Formula & Symmetry & Case & Functional & Remark & Volume [Å³/atom] & lab value \\
\hline
C$_{3}$H$_{5}$AuClN & P2$_{1}$/m & - & HSE06+D3(BJ) & - & 12.4 & - \\
PbTaNO$_{2}$ & P4/mmm & - & SevenNet-l3i5 (machine-learned potential) & - & 13.6 & - \\
RuAlO$_{4}$ & P2$_{1}$/c & - & MACE-MPA-0 (machine-learned potential) & - & 10.1 & - \\
C$_{10}$H$_{10}$Cl$_{2}$HgN$_{6}$O$_{2}$ & P$\bar{1}$ & - & r2SCAN+rVV10+SOC & - & 10.7 & volume = 11.54 Å³/atom (298 K, diffraction) \\
ordered BaZr$_{0.5}$Hf$_{0.5}$O$_{3}$ & P4/mmm & - & MACE-MPA-0 (machine-learned potential) & - & 15.1 & - \\
Sn$_{2}$HfSiO$_{6}$ & R3 & - & r2SCAN+rVV10 & - & 15.1 & - \\
ordered Mg$_{0.6}$Hg$_{0.2}$Zn$_{0.2}$S & R3m & - & r2SCAN meta-GGA & - & 22.6 & - \\
Sc$_{4}$S$_{3}$ & Cmmm & - & DFT (PBEsol) & - & 18.6 & - \\
Pd$_{5}$Si$_{2}$ & C2/c & - & MACE-MPA-0 (machine-learned potential) & - & 15.0 & - \\
Fe$_{5}$PtPdNi & Imma & - & MACE-MPA-0 (machine-learned potential) & - & 12.9 & - \\
C6H3Cl3 & C2/c & - & r2SCAN+D3(BJ)+SOC & - & 14.5 & - \\
MgIn$_{2}$ & I4/mmm & +4.5% uniaxial strain along [110] & DFT-LDA & - & 22.6 & - \\
Ti$_{5}$TaPt$_{6}$ & Cmmm & - & r2SCAN meta-GGA & - & 15.4 & - \\
ZrTaRu$_{2}$ & P4/mmm & -1.2% uniaxial strain along [100] & SCAN+rVV10 & - & 16.3 & - \\
Ti3Au2In & P4/mmm & - & HSE06 hybrid DFT & doubtful & 17.7 & - \\
Y$_{2}$TaCo$_{2}$ & Immm & - & BEEF-vdW & - & 19.5 & - \\
Sn5Pb3Si2 & Imm2 & -4.5% biaxial strain in the (010) plane & SCAN & - & 31.8 & - \\
Ir$_{3}$CuAl$_{4}$ & P2/m & - & r2SCAN meta-GGA & - & 13.6 & - \\
Sn$_{3}$Pt$_{2}$Te$_{10}$ & P$\bar{3}$m1 & - & r2SCAN+D3(BJ) & - & 29.0 & - \\
Ta$_{2}$P & Pnma & - & r2SCAN meta-GGA & - & 15.7 & - \\
Ta2MnPd9 & P4/mmm & - & PET-OMat-S (machine-learned potential) & - & 15.5 & - \\
fcc tin & - & - & DFT-LDA & doubtful: the k-mesh, or the interpolation on it, may be too coarse & 26.1 & Sn (I41/amd): volume = 27.06 Å³/atom (298 K, diffraction) \\
NaAlSi & P4/nmm & - & PET-OMat-S (machine-learned potential) & - & 21.0 & volume = 21.03 Å³/atom (diffraction) \\
Ru$_{5}$Ni$_{3}$ & Im$\bar{3}$m & - & PET-OMat-S (machine-learned potential) & - & 12.9 & - \\
BaZnCd$_{6}$ & P4/mmm & - & PET-MAD-S 1.6 (machine-learned potential) & - & 25.6 & - \\
In$_{5}$N$_{2}$P$_{2}$Sb & R3m & at 3 GPa & DFT (PBEsol) & - & 21.8 & - \\
ordered Ga$_{0.25}$Al$_{0.75}$P$_{0.75}$Sb$_{0.25}$ & R3m & - & TPSS & - & 22.7 & - \\
RhAgP$_{2}$O$_{8}$ & C2/m & - & MACE-MPA-0 (machine-learned potential) & - & 13.0 & - \\
B2 calcium oxide & - & - & rigid-ion Morse (force field) & - & 12.0 & CaO (Fm-3m): volume = 13.92 Å³/atom (298 K, diffraction) \\
Tl$_{2}$Te$_{5}$ & C2/m & - & r2SCAN meta-GGA & - & 36.3 & - \\
Ge$_{3}$H$_{12}$AlN & R3m & - & rVV10 & - & 12.1 & - \\
Te$_{3}$As$_{4}$ & R$\bar{3}$m & +2.4% biaxial strain in the (0001) plane & SCAN+rVV10 & - & 25.4 & - \\